{"formula": "W2Mo2CrC5", "sg": "#38", "xc": "PET-OMat-S (machine-learned potential)", "volume [Å³/atom]": 10.1}
{"formula": "Cd2Zn2Se3Te", "sg": "P3m1", "xc": "DFT (PBEsol)", "reflectance R at λ = 589 nm [%]": 26.51, "RI at 589 nm": 3.092, "extinction coefficient k at 589 nm": 0.292, "RI at 193 nm": 1.861, "extinction coefficient k at 193 nm": 2.274}
{"formula": "Sc4TiCd5", "sg": "#123", "xc": "MACE-MPA-0 (machine-learned potential)", "formation energy [eV atom⁻¹]": -0.21}
{"formula": "Ca2TaO3", "sg": "#12", "xc": "DFT-LDA", "remark": "doubtful: a missing or small moment may come from starting with too little spin, or none", "D(E) averaged from about 0.4 eV below to about 0.4 eV above EF [states/eV per atom]": 0.354}
{"formula": "TaNb3Co4P4", "sg": "#6", "case": "+2.25% shear, axes [100] and [001]", "xc": "DFT (PBEsol)", "calculated Eg [eV]": 0.00}
{"formula": "VSn3S3Se5", "sg": "#6", "xc": "rev-vdW-DF2", "remark": "doubtful: the average over energy may be far from the value at the Fermi level itself, and can even change the other way", "D(E) averaged from about 0.4 eV below to about 0.4 eV above EF [states/eV per atom]": 0.350}
{"formula": "ScPtCo2", "sg": "#123", "xc": "HSE06 hybrid DFT", "C13 [GPa]": 73.43, "C33 [GPa]": 196.4, "C44 [GPa]": 68.72, "highest spin magnetic moment among all atomic sites [μ_B]": 1.831, "VRH Poisson's ratio": 0.303}
{"formula": "C6H8N10O10", "sg": "#2", "case": "under biaxial strain of -0.8% in the (010) plane", "xc": "HSE06+D3", "lattice constant a [Å]": 6.644, "unit cell dimension b [Å]": 6.793, "c [Å]": 8.111, "volumetric mass density [g/cm^3]": 1.857, "average nearest-neighbor distance ⟨dNN⟩ [Å]": 1.202, "smallest first-neighbour distance of hydrogen [Å]": 1.021, "experimental value": "C6H8N10O10 (P-1): a = 6.713, b = 6.77, c = 8.138 Å (173 K, X-ray diffraction, on the paper's own axes)"}
{"formula": "HfNi2Al5", "sg": "#139", "xc": "SG4", "volume [Å³/atom]": 14.3}
{"formula": "BaLi2O2", "sg": "#141", "xc": "rSCAN", "harmonic mean of the directional hole effective masses [m_e]": 1.148}
{"formula": "FeGa3", "sg": "#136", "xc": "r2SCAN+SOC", "calculated Eg [eV]": 0.60}
{"formula": "InGa6N4As3", "sg": "#160", "case": "under biaxial strain of -0.5% in the (0001) plane", "xc": "rev-vdW-DF2", "calculated Eg [eV]": 0.00}
{"formula": "Ca2AuO2Cl", "sg": "#166", "xc": "HSE06 hybrid DFT", "volume [Å³/atom]": 19.1}
{"formula": "Pd5AuBi", "sg": "P4/mmm", "xc": "r2SCAN meta-GGA", "compression modulus [GPa]": 143}
{"formula": "Cr2B", "sg": "Fddd", "case": "+4.5% uniaxial strain along [100]", "xc": "PET-MAD-S 1.6 (machine-learned potential)", "volume [Å³/atom]": 9.5, "experimental value": "unstrained Cr2B (I4/mcm): volume 9.67 Å³/atom (diffraction)"}
{"formula": "Rb2ZnSnTe4", "sg": "I-42m", "case": "-0.5% uniaxial strain along [001]", "xc": "GLLB-SC", "electron band mass [m_e]": 0.37}